Zn2GeSiAs4 (P2221), start: r²SCAN / GW (G₀W₀@r2SCAN) / calculated band gap: 1.57 eV
tetragonal LuOCl (No. 129) / DFT-HSE06 / calculated band gap: 6.58 eV
cubic Cu$_{3}$SbS$_{4}$ (No. 215) / DD-r2SCANH with spin-orbit coupling / calculated band gap: 2.00 eV; vs observed: Cu3SbS4 (famatinite, I-42m): band gap = 0.74 eV (298 K)
orthorhombic Li$_{4}$Zn$_{5}$Si$_{3}$ (No. 38) / r2SCAN+rVV10 / calculated band gap: 0.00 eV
monoclinic Mn$_{3}$Cl$_{8}$ (No. 3) / DFT-HSE06 / calculated band gap: 1.39 eV
half-Heusler HfPtSn / DFT-HSE06 / calculated band gap: 1.24 eV
rhombohedral InAlSb$_{2}$ (No. 160) / DFT-HSE06 / calculated band gap: 1.17 eV
BaPdN (P42/mmc) / DFT-r2SCAN / calculated band gap: 0.00 eV
Pb2TiO4 (Fmm2) / r2SCAN+rVV10 / calculated band gap: 2.43 eV
rhombohedral Cs$_{3}$Ag$_{3}$Sb$_{2}$ (No. 166) / DFT-HSE06 / calculated band gap: 1.78 eV
tetragonal MgCoGe (No. 129) / DFT-r2SCAN / calculated band gap: 0.00 eV
CsLiMoO4 (F-43m) / DFT-HSE06 / calculated band gap: 6.05 eV; vs observed: optical gap = 4.2 eV (single crystal, optical absorption edge)
hexagonal LiSnBr$_{3}$ (No. 173) / DD-r2SCANH with spin-orbit coupling / calculated band gap: 3.66 eV
tetragonal LiCuF$_{4}$ (No. 140) / DFT-r2SCAN / calculated band gap: 1.49 eV
Na2Sb4O7 (C2/c) / DD-r2SCANH with spin-orbit coupling / calculated band gap: 5.03 eV
BiRe3O12 (P63/m) / DFT-HSE06 / calculated band gap: 4.79 eV